Calculations on CrMnAs₂ (space group Pmn2₁, No. 31) (+0.5% biaxial strain in the (100) plane) with PBEsol yield a maximum distance from Cr to its first-shell neighbors of 2.887 Å and an out-of-plane strain ε_⊥ for the (100) orientation of -0.532 %. With PET-OMAD-S (machine-learned potential), we obtain for BaSn₂Te₃ (space group P-3m1, No. 164) (P-3m1 order with 17% unlike pairs) a formation energy of -0.74 eV atom⁻¹. With HSE06, we obtain for YLuN₂ (space group P-3m1, No. 164) (at 4 GPa) a calculated E_g of 0.93 eV. With r²SCAN, we obtain for ordered RbCuS₀.₅Te₀.₅ (space group Amm2, No. 38) (-1.5% uniaxial strain along [010]) an energy difference ΔE with respect to the unstrained lattice of 0.530 meV atom⁻¹ and a uniaxial tensile stress (negative in compression) of -0.276 GPa. With TASK, we obtain for Cr₃NbZr₂N₆ (space group P3m1, No. 156) a magnetization M of 0.66 μB per atom. With LAK, we obtain for Mg₄MnCd₃S₄Te₄ (space group Cm, No. 8) a magnetization M of 0.31 μB per atom. With r²SCAN, we obtain for ZrCuSiP (space group P4/nmm, No. 129) a formation energy of -0.79 eV atom⁻¹. Calculations on ordered Nb₂In₀.₅Al₀.₅C (space group P-6m2, No. 187) with HSE06 (remark: doubtful: it includes the strain energy of another functional's geometry) yield a formation energy of -0.63 eV atom⁻¹. With EAM (force field), we obtain for Pt₅Al (space group P4/mmm, No. 123) a bulk modulus K of 230 GPa. With PBEsol, we obtain for Ba₂CaRuO₆ (space group I4/m, No. 87) (remark: not the ground state) a formation energy of -2.33 eV atom⁻¹. With PBEsol, we obtain for Ti₂InN MAX phase a V/N of 14.0 Å³/atom. With PET-MAD-S 1.6+D3(BJ) (machine-learned potential), we obtain for Cs₂Ag₂ZrSe₄ (space group P1, No. 1) a G_VRH of 9.57 GPa, a VRH-averaged elastic modulus E of 24.62 GPa, a frequency of the highest optical mode at Γ in the computed cell of 301.8 cm^-1, a total energy with respect to the C222 configuration with 100% unlike-atom pairs of 110.0 meV atom⁻¹, a Poisson's ratio (Hill) of 0.286 and a polycrystalline longitudinal elastic wave velocity v_l of 2.471 km s⁻¹. With DD-r²SCANH, we obtain for MgZnS2 (space group P-4m2) (+1.5% biaxial strain in the (001) plane, other dimensions held) a calculated direct gap E_g,dir of 4.379 eV. Calculations on LaGaOSe₂ (space group P4/nmm, No. 129) with r²SCAN yield a calculated density of 5.935 g/cm3, an avg. NN distance r_NN of 2.362 Å, a cell length a of 4.080 Å, a c lattice constant of 12.86 Å and a Ga-site bond length averaged over the 6 nearest neighbours of 2.714 Å. Experiment gives In6S7 (P21/m) a = 9.088 Å (on the paper's own axes). With r²SCAN, we obtain for In₆S₇ (space group P2₁/m, No. 11) (-1.5% biaxial strain in the (010) plane) a cell length a of 9.030 Å, a unit cell dimension b of 3.948 Å, a c lattice constant of 17.11 Å, a calculated density of 5.082 g/cm3, an avg. NN distance r_NN of 2.595 Å and a d_min(In–first shell) of 2.518 Å. Calculations on Sb₃AsS₃ (space group R-3m, No. 166) (+1.5% biaxial strain in the (0001) plane, other dimensions held) with rev-vdW-DF2 yield a D(E) averaged from about 0.4 eV below to about 0.4 eV above E_F of 0.118 states/eV per atom, an energy difference ΔE with respect to the unstrained lattice of 4.200 meV atom⁻¹ and an average in-plane stress (tensile positive) of 1.786 GPa.